When a nanosheet of LuNbSe6 is calculated with r2SCAN, the D(E) averaged from about 0.2 eV below to about 0.2 eV above EF is 0.229 states/eV per atom.

We ran r2SCAN on NbSi4C5 (Imm2) (remark: doubtful: it includes the strain energy of another functional's geometry) and found that its formation energy from the elements is -0.13 eV per atom.

When shandite-type Rh3Pb2Se2 is calculated with r2SCAN, the D(E) averaged from about 0.2 eV below to about 0.2 eV above EF is 0.434 states/eV per atom and the temperature of fusion (T_fus) is 1101 K. Experiment gives Rh3Pb2Se2 (R-3m) a melting point of 1121 K (powder, DTA peak in sealed silica ampoule).

We ran PBEsol on SnSi3O8 (C2/m) (+2% biaxial strain in the (010) plane, other dimensions held) and found that its static relative permittivity is 17.8.